Simulation summary

| crystal | space group | case | functional | remark | result | measured |
|---|---|---|---|---|---|---|
| Ga3P2Sb | I-4m2, no. 119 | - | PET-OMat-S (machine-learned potential) | - | G_Hill 37.57 GPa; Young's modulus (Voigt–Reuss–Hill average) 93.65 GPa; C11 118.9 GPa; C12 22.58 GPa; C13 44.06 GPa; C33 94.89 GPa | - |
| ordered Zr0.25Ti0.75O2 | Cm, no. 8 | 20 GPa | PBE | - | mean atomic volume 11 Å^3/atom | - |
| ordered Sn0.5Si0.5O2 | P63mc, no. 186 | - | AM05 | - | computed bandgap 2.9 eV | - |
| SrCd2As2 | P-3m1, no. 164 | - | PBEsol | without LO-TO splitting | highest Γ-point phonon frequency 170 cm⁻¹ | - |
| ordered AlP0.8As0.2 | Imm2, no. 44 | -2% strain applied along the [100] axis | WC | - | hole eff. mass (directional harmonic avg.) 0.420 m₀; E_strained − E_unstrained 3.229 meV/atom; σ_uniaxial (tensile > 0) -2.470 GPa | - |
| ordered Ga1.5Al0.5O3 | Cm, no. 8 | ε_biax = -2.4% in the (100) plane | HSE06@PBE | - | computed lowest direct bandgap 4.417 eV | Ga1.5Al0.5O3 (alloy, monoclinic beta, C2/m): band gap = 5.15 eV (film, XPS energy loss onset) |
| HfTa3 | Cmmm, no. 65 | -1.5% strain applied along the [001] axis | CHGNet 0.3.0 (machine-learned potential) | - | mean atomic volume 19 Å^3/atom | - |
| Cs3ZnCl5 | I4/mcm, no. 140 | +3% strain applied along the [110] axis | PBEsol | - | mean ε_trans -0.669 % | - |
| alpha-YAl3 | - | ε_biax = -1.2% in the (0001) plane | LDA | without LO-TO splitting | highest Γ-point phonon frequency 334 cm⁻¹ | - |
| In2Te3 | - | sheet | PBE | - | average nearest-neighbor distance 2.958 Å; geometric thickness (center to center of the outermost atoms) 7.090 Å; a-axis length 4.272 Å; ⟨d_NN⟩ (In site, 6-fold coordination) 3.044 Å | - |
| YGa3 | Pm-3m, no. 221 | - | r2SCAN | - | minimum optical phonon frequency ω_min at the Γ point (imaginary modes negative) 76.78 cm⁻¹ | - |
| Cd2In3GaO8 | R-3m | +1.6% biaxial strain in the (0001) plane | MACE-MPA-0 (machine-learned potential) | - | mean atomic volume 14 Å^3/atom | - |